Computed values

vdW-DF-cx predicts that a neutral cobalt-on-aluminum antisite defect (12-fold site) in Hf-Co-Al compound HfCoAl₅ in P4/mmm (28-site supercell) has a mean density of states in a window of roughly ±0.4 eV centred on EF of 0.350 states/eV per atom.
GGA-PBEsol predicts that GaFe3N4 in P-43m has a mean density of states in a window of roughly ±0.4 eV centred on EF of 0.659 states/eV per atom, a G_VRH of 71.16 GPa, a Hill Young's modulus EH of 195.4 GPa, a highest phonon frequency at q = 0 for the cell used in the calculation of 658.7 1/cm, an excess enthalpy over a mechanical mixture of F4̄3m GaN and F4̄3m FeN of 208.7 meV atom⁻¹ and a VRH Poisson's ratio of 0.373.
r2SCAN meta-GGA predicts that a (112̄0)-oriented surface of Ru-Ir-Ni-Al compound RuIrNi₂Al₄ in R3̄m (thickness t = 10.4 Å) has a ⟨dNN⟩ of 2.486 Å, a height difference between the highest and lowest nuclei in the film of 8.542 Å and a closest atom–atom distance of 2.410 Å.
PET-OMat-S (machine-learned potential) gives a neutral molybdenum-on-tungsten antisite defect (site 2 of 3) in Ta-W-Mo compound TaW₅Mo₆ in Immm (24 atoms per supercell, pure elements as reference) an E_f of 0.0 eV.
r2SCAN+rVV10 gives a (001)-oriented surface of Ba₂PbF₆ (barium lead fluoride) in Immm (thickness t = 12.8 Å) an IP of 5.4 eV.
Experimentally, Si2Te3 (hexagonal, P-31c) has a density of 4.53 g/cm³ (X-ray). r2SCAN+rVV10 gives Si₂Te₃ in P3̄1m a theoretical density of 5.145 g/cm³, a ⟨dNN⟩ of 2.536 Å, a lattice constant a of 6.795 Å, a lattice constant c of 7.085 Å and an average distance from Si to its 4 nearest neighbors of 2.653 Å.
r2SCAN meta-GGA gives the neutral calcium vacancy in Sr-Ca-Zn compound Sr₃CaZn₂ in P4/mmm (24-site supercell) a mean density of states in a window of roughly ±0.4 eV centred on EF of 0.848 states/eV per atom.
GGA-PBEsol predicts that iron-site arsenic in tetragonal Fe₂B in I4/mcm (1-in-16 replacement) has a mean density of states in a window of roughly ±0.4 eV centred on EF of 0.858 states/eV per atom, a spin polarisation of the electronic states near the Fermi level of -9.92 %, a total spin magnetic moment of the cell of 22.82 μ_B and a highest spin moment of any atom of 1.797 μ_B.
BEEF-vdW predicts that La₄Po₃Te in Pm3̄m has a mean density of states in a window of roughly ±0.4 eV centred on EF of 1.041 states/eV per atom and an excess enthalpy over a mechanical mixture of Fm3̄m LaPo and Fm3̄m LaTe of 6.115 meV atom⁻¹.
GGA-PBEsol predicts that a (100)-oriented surface of BeCdSe₂ (beryllium cadmium selenide) in Pmn2₁ (thickness t = 9.7 Å) has a surface energy of 0.3 J/m2.
rVV10 gives a sheet of Al2Se5 in C2/m (1 layer) a conduction band minimum below the vacuum level of 4.1 eV.
HSE06 hybrid DFT predicts that the neutral palladium vacancy in Ti-Nb-Pd-Zn compound TiNbPdZn in P4mm (32 atoms per supercell, pure elements as reference) (remark: doubtful: it includes the strain energy of another functional's geometry) has an E_f of 2.5 eV.
HSE06 hybrid DFT predicts that a thin (001)-oriented layer of Ir-Ni compound Ir₂Ni (parent-cubic {110} orientation, thickness of about 12 Å, with replacement of the outermost iridium by copper) has a mean density of states in a window of roughly ±0.2 eV centred on EF of 0.721 states/eV per atom.
r2SCAN+SOC predicts that the Sr-Ni-Zn-Ga compound Sr₂NiZn₃Ga₄ in C222 has a mean density of states in a window of roughly ±0.4 eV centred on EF of 0.446 states/eV per atom.
r2SCAN+rVV10 predicts that nitrogen-site carbon (next to 4 Hf and 2 Zr) in Hf₂ZrTiN₄ (hafnium zirconium titanium nitride) in P4/mmm (1-in-16 replacement) has a mean density of states in a window of roughly ±0.4 eV centred on EF of 0.370 states/eV per atom.
GGA-PBEsol gives nitrogen-site carbon (site 3 of 5) in YSc₇N₈ (yttrium scandium nitride) in P4/mmm (12.5% C doping) (remark: doubtful) a total spin magnetic moment of the cell of 0.161 μ_B and a highest spin moment of any atom of 0.063 μ_B.
r2SCAN+D3(BJ) gives a (110)-oriented surface of Hf-Ta-Ag compound HfTaAg in P4/nmm (thickness t = 14.4 Å) an E_vac − EF of 4.5 eV.
LDA+U gives the (110) surface of PrAu2In in Fm-3m (5.0 Å film) (remark: doubtful: the cells may be in different spin or electronic states, so their differences needn't come from the stated change) a mean density of states in a window of roughly ±0.2 eV centred on EF of 0.606 states/eV per atom, a spin polarisation of the electronic states near the Fermi level of 4.22 % and a highest spin moment of any atom of 1.984 μ_B.
PBEsol+U gives the (11-20) surface of UBi2O6 in P-3m1 (5.8 Å film) a conduction band minimum below the vacuum level of 3.7 eV.
PET-OMAD-S (machine-learned potential) predicts that the Y-Cu-Ga compound Y₅CuGa₄ in P4/mmm has a cell volume per atom of 22 Å^3/atom.
r2SCAN+rVV10 gives a (110)-oriented surface of Co-Pd-Ni compound Co₂Pd₃Ni₄ in C2/m (thickness t = 10.2 Å) a total magnetic moment per atom of 0.9 μ_B/atom.
AM05 gives the Mg-Cu compound MgCu₅ in F4̄3m a mean density of states in a window of roughly ±0.4 eV centred on EF of 0.357 states/eV per atom.
r2SCAN+SOC predicts that a (100)-oriented surface of Hf-Pt compound HfPt₇ in I4/mmm (thickness t = 9.9 Å) has an E_vac − EF of 5.2 eV.
TASK gives S substituting for C (next to 6 Zr) in Al4Zr2C5 in C2/m (1 in 15) a mean density of states in a window of roughly ±0.4 eV centred on EF of 0.116 states/eV per atom.
GGA-PBEsol gives a (010)-oriented surface of Li₂NbO₃ (lithium niobium oxide) in C2/m (thickness t = 4.4 Å) a theoretical minimum direct band gap of 2.452 eV.
HISS gives the (110) surface of Mg2SSe in I-42d (12.3 Å film) a conduction band minimum below the vacuum level of 2.9 eV.
DFT-LDA predicts that a neutral Ag vacancy (next to 12 Ag) in RhAg7 in Fm-3m (32-atom cell) has a mean density of states in a window of roughly ±0.4 eV centred on EF of 0.503 states/eV per atom.
GGA-PBEsol gives PtN₂ (platinum nitride) in Pa3̄ (remark: doubtful: two programs disagree under PBEsol) an E_form of 0.2 eV atom⁻¹.
DSH predicts that a neutral Se-on-Mg antisite in MgSe2 in Pnnm (24-atom cell) has a theoretical largest gap near EF of 1.296 eV and a theoretical occupied-unoccupied gap of 1.296 eV.
PET-MAD-S 1.6 (machine-learned potential) gives the Mo-Ir compound MoIr₅ in C2/m a lowest zone-center optical phonon frequency (negative if imaginary) of 110.2 1/cm.
HISS predicts that a freestanding sheet of In₂Te₅ (indium telluride) in C2/m (2-layer stack) has an IP of 5.5 eV.
Experiment gives InP (P63mc) a band gap of 1.42 eV (nanostructure, 300 K, photoluminescence). GGA-PBEsol predicts that Nb substituting for In in wurtzite InP in P63mc (1 in 18) (remark: doubtful: the moment doesn't fit the electron count, so bands are partly filled on this k-mesh) has a theoretical largest gap near EF of 0.558 eV and a theoretical occupied-unoccupied gap of 0.000 eV.